First-principles data

With DFT-PBEsol, we obtain for LiTaO3 [Cmcm] a computed band gap of 3.65 eV. In the lab, LiTaO3 (R3c) shows a band gap of 4.64 eV (optical absorption edge).
With rVV10, we obtain for F8MgSrZn2 [Cmmm] a computed band gap of 4.57 eV.